Calculated properties

BaMnO2 (Ima2) | r2SCAN | largest atomic moment 3.77 μB | magnetisation 0.00 T | lead of parallel spins over the best other order -131 meV per magnetic atom
OsMnCa₂O₆ (P2₁/c) | r2SCAN | largest atomic moment 3.07 μB | magnetisation 0.10 T | size of the spin polarisation at Fermi level 100 % | lead of parallel spins over the best other order -163 meV per magnetic atom
RuRbTeO₆ (Imma) | r2SCAN | largest atomic moment 1.36 μB | magnetisation 0.00 T | lead of parallel spins over the best other order -83 meV per magnetic atom
CrTiTaO6 (P42nm) | r²SCAN+U | largest atomic moment 2.43 μB | magnetisation 0.00 T | lead of parallel spins over the best other order -3 meV per magnetic atom
weberite GaNiNa₂F₇ | r²SCAN+U | largest atomic moment 1.74 μB | magnetisation 0.00 T | lead of parallel spins over the best other order -6 meV per magnetic atom
Gd2Sb (I4/mmm) | PBE | largest atomic moment 7.35 μB | magnetisation 2.03 T | size of the spin polarisation at Fermi level 41 % | lead of parallel spins over the best other order 13 meV per magnetic atom
SnNp₂Ge₂ (P4/mbm) | r2SCAN | largest atomic moment 3.74 μB | magnetisation 0.00 T | size of the spin polarisation at Fermi level 0.0 % | lead of parallel spins over the best other order -50 meV per magnetic atom
CoCsBr₃ (P6₃/mmc) | PBE | largest atomic moment 2.47 μB | magnetisation 0.21 T | lead of parallel spins over the best other order 25 meV per magnetic atom
MnY₂AgO₆ (P2₁/c) | PBE | largest atomic moment 2.27 μB | magnetisation 0.19 T | lead of parallel spins over the best other order 27 meV per magnetic atom
OsRbOF₄ (P4/m) | r2SCAN | largest atomic moment 1.05 μB | magnetisation 0.00 T | lead of parallel spins over the best other order -216 meV per magnetic atom
Cr₃Al₅O₁₂ (P1) | r²SCAN+U | largest atomic moment 2.45 μB | magnetisation 0.58 T | lead of parallel spins over the best other order 2 meV per magnetic atom
PtMnSi (Pnma) | r2SCAN | largest atomic moment 3.69 μB | magnetisation 0.94 T | size of the spin polarisation at Fermi level 0.0 % [expt.: saturation moment per atom = 1 μB (orthorhombic TiNiSi-type, in a saturating field, 2 K, pulsed-field magnetisation up to 600 kOe)]
ZrCl3 (R-3c) | r²SCAN+D4 | largest atomic moment 0.58 μB | magnetisation 0.12 T | size of the spin polarisation at Fermi level 100 % | lead of parallel spins over the best other order 9 meV per magnetic atom
MnHgCl₄ (R-3m) | r²SCAN+rVV10 | largest atomic moment 4.48 μB | magnetisation 0.40 T | lead of parallel spins over the best other order 0.0 meV per magnetic atom
Mn₂NaCl₆ (C2) | r2SCAN | largest atomic moment 4.16 μB | magnetisation 0.53 T | size of the spin polarisation at Fermi level 100 % | lead of parallel spins over the best other order 19 meV per magnetic atom
Fe₂F₇ (I4/mmm) | r²SCAN+U | largest atomic moment 3.59 μB | magnetisation 0.00 T | lead of parallel spins over the best other order -20.9 meV per magnetic atom
LiCuO2 (P3m1) | r²SCAN+rVV10 | largest atomic moment 1.02 μB | magnetisation 0.00 T | lead of parallel spins over the best other order -3 meV per magnetic atom
Ni₂O₃ (R-3c) | r2SCAN | largest atomic moment 0.94 μB | magnetisation 0.52 T | size of the spin polarisation at Fermi level 100 % | lead of parallel spins over the best other order 8 meV per magnetic atom
MnAgF₃ (Pnma) | r²SCAN+rVV10 | largest atomic moment 4.20 μB | magnetisation 0.00 T | lead of parallel spins over the best other order -40 meV per magnetic atom
Mn2Co2PdSb (P-3m1) | r2SCAN | largest atomic moment 3.83 μB | magnetisation 1.52 T | size of the spin polarisation at Fermi level 100 % | lead of parallel spins over the best other order 74 meV per magnetic atom
TiCrS₂ (P2₁/m) | r2SCAN | largest atomic moment 3.35 μB | magnetisation 0.00 T | size of the spin polarisation at Fermi level 0.0 %
CuFeO₅P (C2/c) | r2SCAN | largest atomic moment 3.90 μB | magnetisation 0.00 T | lead of parallel spins over the best other order -84.3 meV per magnetic atom
BeMn₃V₃Ge₂ (P-62m) | r2SCAN | largest atomic moment 3.11 μB | magnetisation 0.00 T | size of the spin polarisation at Fermi level 0.0 %
V₃NaC₂O₂ (P6₃/mmc) | r2SCAN | largest atomic moment 0.92 μB | magnetisation 0.00 T | size of the spin polarisation at Fermi level 0.0 % | lead of parallel spins over the best other order -22 meV per magnetic atom